Computed values

GaTaRh<sub>2</sub> (I4/mmm) was studied in DFT (r2SCAN), where its elastic shear modulus equals 83.8 GPa, its E-modulus equals 226 GPa, its Poisson's ratio equals 0.35, its ρ<sub>calc</sub> equals 12.9 g cm⁻³, its bulk modulus B equals 242 GPa and its universal anisotropic index equals 1.3. GaRuCoMn (F-43m) was studied in DFT (r2SCAN), where its elastic shear modulus equals 99.3 GPa, its E-modulus equals 253 GPa, its Poisson's ratio equals 0.27, its ρ<sub>calc</sub> equals 9.31 g cm⁻³, its bulk modulus B equals 184 GPa and its universal anisotropic index equals 0.97. MgSrSF<sub>2</sub> (P4mm) was studied in DFT (r2SCAN), where its elastic shear modulus equals 28.8 GPa, its E-modulus equals 75.2 GPa, its Poisson's ratio equals 0.31, its ρ<sub>calc</sub> equals 3.46 g cm⁻³, its bulk modulus B equals 58.9 GPa and its universal anisotropic index equals 2.1. Ti2NiPtAl2 (P-6m2) was studied in DFT (r2SCAN), where its elastic shear modulus equals 59.2 GPa, its E-modulus equals 158 GPa, its Poisson's ratio equals 0.33, its ρ<sub>calc</sub> equals 7.62 g cm⁻³, its bulk modulus B equals 154 GPa and its universal anisotropic index equals 0.64. alpha-Cu3V2O8 (P-1) was studied in DFT (r2SCAN), where its elastic shear modulus equals 34.0 GPa, its E-modulus equals 86.9 GPa, its Poisson's ratio equals 0.28, its ρ<sub>calc</sub> equals 4.50 g cm⁻³, its bulk modulus B equals 47.1 GPa and its universal anisotropic index equals 3.6. In experiments on Cu3V2O8 (P-1), the density is 4.5 g/cm³ (mcbirneyite, calculated from X-ray cell) and the bulk modulus is 52 GPa (high-pressure synchrotron X-ray diffraction). Within r2SCAN+U, Ti<sub>6</sub>CrO<sub>12</sub> (P-1) is found to have an elastic shear modulus of 86.4 GPa, an E-modulus of 228 GPa, a Poisson's ratio of 0.32, a ρ<sub>calc</sub> of 4.60 g cm⁻³, a bulk modulus B of 208 GPa and a universal anisotropic index of 0.74. Cr<sub>8</sub>WNb<sub>3</sub> (P3m1) was studied in DFT (r2SCAN), where its elastic shear modulus equals 68.1 GPa, its E-modulus equals 184 GPa, its Poisson's ratio equals 0.35, its ρ<sub>calc</sub> equals 8.93 g cm⁻³, its bulk modulus B equals 201 GPa and its universal anisotropic index equals 0.07. Y<sub>2</sub>La<sub>2</sub>Ge<sub>2</sub>O (I4/mmm) was studied in DFT (r2SCAN), where its elastic shear modulus equals 45.5 GPa, its E-modulus equals 114 GPa, its Poisson's ratio equals 0.25, its ρ<sub>calc</sub> equals 5.97 g cm⁻³, its bulk modulus B equals 75.4 GPa and its universal anisotropic index equals 0.47. Al<sub>6</sub>AgLa (P4/mmm) was studied in DFT (r2SCAN), where its elastic shear modulus equals 38.4 GPa, its E-modulus equals 99.0 GPa, its Poisson's ratio equals 0.29, its ρ<sub>calc</sub> equals 4.17 g cm⁻³, its bulk modulus B equals 76.6 GPa and its universal anisotropic index equals 0.24. SnZnCaF<sub>6</sub> (P312) was studied in DFT (r2SCAN), where its elastic shear modulus equals 13.8 GPa, its E-modulus equals 38.5 GPa, its Poisson's ratio equals 0.40, its ρ<sub>calc</sub> equals 4.09 g cm⁻³, its bulk modulus B equals 59.9 GPa and its universal anisotropic index equals 3.2. Zr<sub>6</sub>C<sub>5</sub> (C2/c) was studied in DFT (r2SCAN), where its elastic shear modulus equals 147 GPa, its E-modulus equals 352 GPa, its Poisson's ratio equals 0.19, its ρ<sub>calc</sub> equals 6.39 g cm⁻³, its bulk modulus B equals 192 GPa and its universal anisotropic index equals 0.02. Within DFT (r2SCAN), Cu<sub>3</sub>Pd<sub>3</sub>Hf<sub>2</sub> (R32) is found to have an elastic shear modulus of 31.0 GPa, an E-modulus of 87.6 GPa, a Poisson's ratio of 0.41, a ρ<sub>calc</sub> of 11.9 g cm⁻³, a bulk modulus B of 169 GPa and a universal anisotropic index of 11.